Benchmark for NaSr3TaO6 (R-3c)

Lattice constant c
- calculated, r²SCAN: 11.58 Å
- experiment: 11.611 Å (single crystal, single-crystal X-ray diffraction)

Lattice constant a
- calculated, r²SCAN: 9.789 Å
- experiment: 9.787 Å (single crystal, single-crystal X-ray diffraction)